- Sc2CI2 [P-3m1, No. 164]: r2SCAN+D4 atomic volume 23.4 Å³/atom
- CuPdVO6 [P-42_1m, No. 113]: r2SCANh atomic volume 9.8 Å³/atom
- Ba3Sr9Bi4I6Br6 [P4/mmm, No. 123]: HSE06 atomic volume 43.0 Å³/atom
- Co2HfGe [P63/mmc]: r²SCAN atomic volume 14.2 Å³/atom
- Tc3N [P6322]: r²SCAN atomic volume 12.2 Å³/atom
- Cu3Au2 [I4/mmm]: optB86b-vdW atomic volume 14.1 Å³/atom
- Ag2Ga3AlO6(OH)2 [Pm, No. 6]: r²SCAN atomic volume 10.1 Å³/atom
- Ta2FeCo5Be2 [P4/mbm, No. 127]: r²SCAN atomic volume 11.3 Å³/atom
- Zr4C3Bi2 [P-3m1, No. 164]: r²SCAN atomic volume 18.8 Å³/atom
- PtSnSi22O48 [C2/m]: r2SCAN0 atomic volume 7.9 Å³/atom
- NiMoO4 [P2/c]: r2SCAN+U+rVV10 atomic volume 11.6 Å³/atom
- Ni2N [P4/mmm, No. 123]: r²SCAN atomic volume 9.4 Å³/atom
- Mg3HgBe4Te8 [P-4, No. 81]: r2SCAN+rVV10 atomic volume 27.5 Å³/atom
- Cs2Ir9Al7Sb2 [P4/nmm]: r2SCAN+rVV10 atomic volume 20.4 Å³/atom
- TiV9O25 [P-1, No. 2]: r2SCAN+U atomic volume 12.5 Å³/atom
- GeC11F24 [Pc, No. 7], no spin: rev-vdW-DF2 atomic volume 13.8 Å³/atom
- K2Ba5F12 [R-3m, No. 166]: r2SCAN+rVV10 atomic volume 20.1 Å³/atom
- La8Bi7O28(AsO4) [P2, No. 3]: r²SCAN atomic volume 14.8 Å³/atom
- Mg3In2Cl8 [P6_3/mmc, No. 194]: r2SCAN+rVV10 atomic volume 26.4 Å³/atom
- Hf5Te4 [I4/m, No. 87]: r²SCAN atomic volume 24.2 Å³/atom
- Pb2MnO6 [P4_2/mnm, No. 136]: r2SCAN+U atomic volume 12.3 Å³/atom
- GaSb5 [Cm, No. 8], no spin: r2SCAN+rVV10 atomic volume 29.8 Å³/atom
- Bi3GeVMoO12 [P2, No. 3]: r²SCAN atomic volume 13.4 Å³/atom
- Gd4TiO4Se4 [C2/m]: r²SCAN atomic volume 19.7 Å³/atom; vs expt.: volume = 19.56 Å³/atom (diffraction)
- Sc2Nb3Al2Si2 [Pnma, No. 62]: r²SCAN atomic volume 17.7 Å³/atom
- Na2Ca2(SO4)3 [I2_13, No. 199]: PBEsol atomic volume 13.3 Å³/atom
- KSrI2F [P4/nmm, No. 129]: optB86b-vdW atomic volume 31.7 Å³/atom
- La8Ti7SnRuSb7O48 [P312]: r²SCAN atomic volume 13.7 Å³/atom
- TlY2BiO7 [C2, No. 5]: r²SCAN atomic volume 14.1 Å³/atom
- Zn7Ga14Ge10N32 [Pm, No. 6]: r²SCAN atomic volume 11.5 Å³/atom
- LiSr4AgAs2Se2 [Pmmn, No. 59]: HSE06 atomic volume 27.0 Å³/atom
- zincospiroffite (Zn2Te3O8): r²SCAN atomic volume 14.8 Å³/atom; vs expt.: volume = 14.82 Å³/atom (diffraction)